Q: What does r2SCAN give for L12 Ti3Al (Pm-3m)?
A: The shear modulus μ is 68 GPa and the Young's modulus of elasticity is 169 GPa.
In experiments on Ti3Al (P63/mmc), the shear modulus is 59 GPa and the Young's modulus is 145 GPa (polycrystal, 298 K, stoichiometric binary).

Q: What does r2SCAN give for InNb3 (P4/mmm)?
A: The shear modulus μ is 60 GPa and the Young's modulus of elasticity is 159 GPa.

Q: What does r2SCAN give for WTi3C (Pm-3m)?
A: The shear modulus μ is 94.9 GPa and the Young's modulus of elasticity is 245 GPa.

Q: What does r2SCAN give for Pd2Mg2Si (C2/c)?
A: The shear modulus μ is 29 GPa and the Young's modulus of elasticity is 79 GPa.

Task: estimate the r2SCAN+rVV10 result for TeO3 (R32).
Answer: shear modulus μ 118 GPa and Young's modulus of elasticity 279 GPa

Task: estimate the r2SCAN result for Ta6LiC6F2 (P-4m2).
Answer: shear modulus μ 124 GPa and Young's modulus of elasticity 312 GPa

Q: What does r2SCAN give for Sr3Al2O6 (I4/mmm)?
A: The shear modulus μ is 76 GPa and the Young's modulus of elasticity is 191 GPa.

Q: What does r2SCAN+rVV10 give for Al2Si8C9O (Pmc21)?
A: The shear modulus μ is 171 GPa and the Young's modulus of elasticity is 407 GPa.